Simulation summary

PtCOCl2 (space group P-4); r²SCAN+D4; formation energy per atom -0.70 eV per atom
neodymium chromite (NdCrO₃) (space group No. 62); r²SCAN linear response, mean field; mean-field Néel temperature T_N from linear-response theory 243 K
KNaThF6 (space group P3); DFT (r2SCAN); magnetic moment 0.00 Bohr magnetons per atom
bismuth copper oxysulfide (BiCuOS) (space group No. 129); r²SCAN+rVV10; volume per atom 15.8 A^3/atom
spinel tricobalt tetraselenide (space group No. 227); DFT (r2SCAN); density 6.58 g/cc; energy above the lowest-energy combination of other phases -22 meV/atom; cohesion energy 3.81 eV per atom; vs experiment: density = 6.166 g/cm³ (bornhardtite, calculated from X-ray cell)
MoReCl₇ (space group No. 12); r²SCAN+rVV10; site magnetic moment (max.) 1.64 Bohr magnetons; Js 0.00 T; energetic preference for ferromagnetism over the lowest-lying alternative ordering -110 meV per magnetic atom
NaMnH3 (space group R-3m); DFT (r2SCAN); volume per atom 11.1 A^3/atom
Pb2ZnF6 (space group P21/c); hybrid DFT (HSE06); magnetic moment 0.00 Bohr magnetons per atom
aluminum hydroxide (Al(OH)₃) (space group No. 1); r²SCAN+D4; formation energy per atom -1.90 eV per atom; vs experiment: Al2O3(H2O)3 (gibbsite, P21/c): formation enthalpy = -2562.7 kJ/mol, or -1.8972 eV/atom (298 K)
V₂Ru₄BeAs (space group No. 123); DFT (r2SCAN); volume per atom 12.8 A^3/atom
BaSr(ClO₄)Cl₃ (space group No. 31); DFT (r2SCAN); magnetic moment 0.00 Bohr magnetons per atom
TaNiB (space group No. 62); DFT (PBE); magnetic moment 0.00 Bohr magnetons per atom
MnRhAs (space group No. 62); DFT (r2SCAN); formation energy per atom -0.51 eV per atom
KAgSe (space group P-6m2), element: K; PBEsol, harmonic; one-dimensional root mean square displacement of potassium atoms at 298 K (PBEsol) 0.152 Å
AgBiSBr₂ (space group No. 63); r²SCAN+rVV10; calculated band-gap energy 0.77 eV
Na₂NiCoO₄ (space group No. 13); DFT (r2SCAN); magnetic moment 0.00 Bohr magnetons per atom
PCl5 (space group C2/m); r²SCAN+D4; calculated minimum direct band gap 2.38 eV
lithium gallium hydride (LiGaH₄) (space group No. 9), non-spin-polarized; DFT (r2SCAN); density 1.56 g/cc; cohesion energy 2.43 eV per atom
silver bismuth tetraiodide (AgBiI₄) (space group No. 74); r²SCAN+rVV10; magnetic moment 0.00 Bohr magnetons per atom
VCo2IrH (space group P42/mmc); DFT (r2SCAN); density 11.93 g/cc; energy above the lowest-energy combination of other phases 152 meV/atom; cohesion energy 4.82 eV per atom; electronic density of states at the Fermi level N(EF) 0.49 per eV per atom
CeCo₅P₃(001) (space group No. 123); RPBE; adsorption energy of atomic hydrogen at the GGA-RPBE level -0.47 eV
Mn2NbAl (space group Fm-3m); DFT (r2SCAN); site magnetic moment (max.) 3.30 Bohr magnetons; Js 1.01 T; magnitude of the spin polarisation P at the Fermi energy 2 %; energetic preference for ferromagnetism over the lowest-lying alternative ordering 80 meV per magnetic atom
TiVB₄ (space group No. 191); DFT (r2SCAN); formation energy per atom -0.94 eV per atom
C15 LuRh₂ (space group No. 227); DFT (r2SCAN); volume per atom 17.0 A^3/atom; vs experiment: volume = 16.99 Å³/atom (diffraction)